DFT results

crystal, symmetry, method, computed band gap [eV], experiment
BaZnAsF, P4/nmm, HSE06 hybrid DFT, 1.00, -
AgC4N3, Ima2, r2SCAN+rVV10, 3.67, -
CdSO4, I-4, r2SCAN meta-GGA, 3.71, -
K2NiF4-type Rb2MgF4, I4/mmm, DD-r2SCANH with spin-orbit coupling, 12.28, -
α-Mg3Bi2, P-3m1, HSEsol, 0.23, "Mg3Bi2 (amorphous): optical gap = 0.26 eV (film, 85 K, as deposited, unannealed, optical absorption)"
Ca2Al3As3S2, Pmn21, HSE06 hybrid DFT, 2.27, -
NaScZr2Se6, P-31m, HSE06 hybrid DFT, 1.41, -
(CHNCl2)(Cl2), P-1, r2SCAN+D4, 3.25, -
Ba5Sb4, Cmce, HSE06 hybrid DFT, 0.73, -
Ta3ReNi2Si3, Amm2, r2SCAN meta-GGA, 0.00, -
CuMgGaO4, Imma, r2SCAN meta-GGA, 0.73, -
W2Te3S, Cm, HSE06 hybrid DFT, 1.30, -
cryolite-type K3YF6, P21/c, HSE06 hybrid DFT, 8.73, -
Cu2Cr4Te3Se3, P31m, r2SCAN+rVV10, 0.00, -
Cu3PtTe2I3, P-3m1, HSE06 hybrid DFT, 0.56, -
Cs2Mn2O5, I213, r2SCAN+U, 0.00, -
avogadrite (KBF4), Pnma, HSE06 hybrid DFT, 10.83, -
Ti6PtGe, F4132, r2SCAN meta-GGA, 0.00, -
BaFe2O4, P6322, HSE06 hybrid DFT, 4.60, -
(NH4)2B4O7·H2O, Cc, r2SCAN+rVV10, 4.42, -
PbLuAgF6, P-6, PBE0, 6.27, -
BaBi2O6, P-31m, G0W0 with spin-orbit coupling, 3.22, "band gap = 2.6 eV (powder, 295 K, diffuse reflectance)"
BaPtH6, R-3m, HSE06 hybrid DFT, 3.74, -
Li5NI2, Immm, HSE06 hybrid DFT, 3.50, -